- ZrVP (Pnma), -1% biaxial strain in the (100) plane: DFT (PBEsol) calculated band-gap energy 0.00 eV
- CdZnAsI (R3m), under biaxial strain of -2% in the (0001) plane: r2SCAN meta-GGA (remark: doubtful: so small a gap may close between the k-points) calculated band-gap energy 0.04 eV
- alpha-cadmium(II) sulfate: HSE03 calculated band-gap energy 5.04 eV
- hexagonal tungstic oxide (P6/mmm), under 8 GPa pressure: HSE06 hybrid DFT calculated band-gap energy 1.75 eV; vs lab value: WO3 (hexagonal, P6/mmm): band gap = 2.74 eV (nanostructure, UV-vis diffuse reflectance)
- In2SbAs (F-43m): DFT (PBE) calculated band-gap energy 0.00 eV; vs lab value: InAs0.50Sb0.50 (alloy, zinc blende, F-43m): band gap = 0.11 eV (film, 5 K, magneto-infrared transmission)
- 2H-lead diiodide (P-3m1), under biaxial strain of -1.2% in the (0001) plane: PBEsol+D3(BJ) calculated band-gap energy 1.91 eV; vs lab value: unstrained PbI2 (P-3m1): band gap = 2.6 eV (300 K)
- MnFe3 (R-3m), under biaxial strain of -1% in the (11-20) plane: DFT (PBEsol) calculated band-gap energy 0.00 eV
- Ge9Si (R3m), under biaxial strain of -1.2% in the (0001) plane: DFT-LDA calculated band-gap energy 0.19 eV
- HfGeO4 (Cmmm): DFT (PBE) calculated band-gap energy 1.70 eV
- zinc-blende gallium(III) antimonide (F-43m): GW (G0W0 from PBE) calculated band-gap energy 0.99 eV; vs lab value: band gap = 0.73 eV (zinc blende, 300 K, direct)
- Ca3BN3 (P4/mmm): HSE06@PBE calculated band-gap energy 1.61 eV
- rhodochrosite (MnCO3) (R-3c): r2SCAN meta-GGA calculated band-gap energy 3.30 eV
- FeSbS2Te2 (P-6m2): r2SCAN meta-GGA calculated band-gap energy 0.00 eV
- Na2TlAlCl6 (P4/mmm): DFT (PBE) calculated band-gap energy 0.00 eV
- MgZnW2O6 (R3): HSE06 hybrid DFT calculated band-gap energy 0.00 eV
- GaAl5P6 (Cm), +1% biaxial strain in the (100) plane: PBE0@PBE calculated band-gap energy 2.78 eV
- PbCdSSe (R3m), under biaxial strain of +3% in the (0001) plane: rev-vdW-DF2 calculated band-gap energy 0.84 eV
- YAgO2 (P63/mmc), +2.4% biaxial strain in the (0001) plane: optB88-vdW calculated band-gap energy 2.58 eV
- ice VIII (dihydrogen monoxide) (I4_1/amd), under biaxial strain of -1% in the (001) plane: r2SCAN meta-GGA calculated band-gap energy 5.98 eV; vs lab value: unstrained H2O (ice, P63/mmc): optical gap = 7.4 eV (ultraviolet absorption edge)
- WMoO6 (P4/mmm), under 16 GPa pressure: rSCAN calculated band-gap energy 0.28 eV
- GaAl3P3As (R3m), uniaxial strain ∥ [0001]: +3%: SCAN calculated band-gap energy 1.54 eV
- Cu3TaAs2I2 (Cmm2), under biaxial strain of -0.75% in the (010) plane: HSE06 hybrid DFT calculated band-gap energy 1.09 eV
- WMoTe4, sheet, +1.2% biaxial strain in its plane: HSE03 calculated band-gap energy 1.39 eV
- Ga3Al3P5As (P3m1), under biaxial strain of +1% in the (0001) plane: revPBE calculated band-gap energy 1.34 eV
- LaYO3 (P3m1), +2.4% uniaxial strain along [1-100]: DFT-LDA calculated band-gap energy 3.90 eV
- calcium dichloride (Fm-3m): HSE06@PBE calculated band-gap energy 6.41 eV; vs lab value: CaCl2 (Pnnm): band gap = 10.5 eV (single crystal, XPS and quantum yield)
- Mg2In2O5 (C2/m): r2SCAN meta-GGA calculated band-gap energy 2.32 eV
- B1 aluminium nitride: LAK calculated band-gap energy 5.80 eV; vs lab value: AlN (phase not stated): band gap = 6.2 eV (298 K, second group's measurement, ±0.1 eV, optical absorption)
- ScGa3Al2As6 (P3m1): DFT (PBE) calculated band-gap energy 0.71 eV
- AlB5P6 (Amm2), under 2 GPa pressure: vdW-DF-C09 calculated band-gap energy 0.00 eV
- Y2Sc3N5 (C2/m), +3.6% [001]/[010] shear strain: WC calculated band-gap energy 0.00 eV
- beta-antimony(III,V) oxide: HSE06 hybrid DFT calculated band-gap energy 3.46 eV; vs lab value: SbO2 (phase not stated): optical gap = 2.95 eV (UV spectroscopy)